Calculated properties

PBE run on In6SbAs2P3 [P31m], +2% biaxial strain in the (0001) plane finished: volume = 29.9 Å³/atom
PBEsol run on ordered GeS0.2Se0.8 [#71] finished: volume = 21.0 Å³/atom
PBEsol run on MgBa2Cl4I2 [#139] finished: volume = 36.1 Å³/atom
SevenNet-0 (machine-learned potential) run on ScPb2SbO6 [Fm-3m] finished: volume = 13.7 Å³/atom
PW91 run on Al3Cu2Ru5 [#10], under 20 GPa finished: volume = 12.4 Å³/atom
PBE run on BC8 silicon finished: volume = 18.4 Å³/atom; vs experiment: volume = 18.26 Å³/atom (diffraction)
SevenNet-0 (machine-learned potential) run on Ni2FeGe [#123], under biaxial strain of +2% in the (001) plane (remark: not the ground state) finished: volume = 11.9 Å³/atom
r²SCAN run on terbium arsenide [#225], uniaxially strained by -0.5% along [110] (remark: doubtful: the cell isn't fully relaxed) finished: volume = 24.7 Å³/atom; vs experiment: unstrained TbAs (Fm-3m): volume = 24.73 Å³/atom (diffraction)